Computed values

- VNbO₄ (space group Pmma), +3% [010] uniaxial strain: r2SCAN+D3(BJ)-ATM net magnetic moment 0.28 μB/atom
- thiospinel ZnCr₂S₄, -1.5% axial strain along [001] at fixed cross-section: PBE0 net magnetic moment 0.86 μB/atom; vs lab value: unstrained ZnCr2S4 (Fd-3m): saturation moment per atom 0.8571 μB (single crystal, in a saturating field, 1.5 K, pulsed-field magnetisation)
- CoAg₃ (space group Pmmm): DFT-PBEsol net magnetic moment 0.41 μB/atom
- CsKMnF₄ (space group I4mm), at the lattice parameters of RbKMnF₄: DFT-r2SCAN net magnetic moment 0.71 μB/atom